| crystal | symmetry | experiment | functional | volume [Å³/atom] |
|---|---|---|---|---|
| Zn2TiO4 | Imma | Zn2TiO4 (P4322): volume 10.81 Å³/atom (diffraction) | DFT-PBEsol | 10.8 |
| Ba2IrAuN | P4/mmm | - | SevenNet-0 (machine-learned potential) | 27.6 |